First-principles data

formula; space group; case; method; remark; volume per atom [Å^3/atom]; measured
trigonal SnSi3Ge4; P3m1; biaxial ε∥ = +1%, (11-20) plane; GFN1-xTB (tight binding); -; 24.6; -
rhombohedral Zn7S4Se3; R3m; -; optB88-vdW; -; 21.9; -
cubic LiMgNdHg; F-43m; -; MS2; not the ground state; 24.1; -
In2GeHfO7; Cm; +1.5% biaxial strain in the (001) plane; DFT-PBEsol; -; 14.2; -
α-germanium telluride; R3m; biaxial ε∥ = -1%, (0001) plane; DFT-PBE; -; 28.5; unstrained GeTe (Fm-3m): volume = 27.16 Å³/atom (diffraction)
rhombohedral Al3GaO6; R-3; biaxial ε∥ = +1%, (0001) plane; DFT-PBEsol; -; 9.0; -
tetragonal Cs2PbCdBr6; P4/mmm; -; PET-OMat-S (machine-learned potential); -; 39.6; -
cubic YF3 (yttrium fluoride); Pm-3m; -; DFT-PBE; -; 20.8; YF3 (Pnma): volume = 11.95 Å³/atom (diffraction)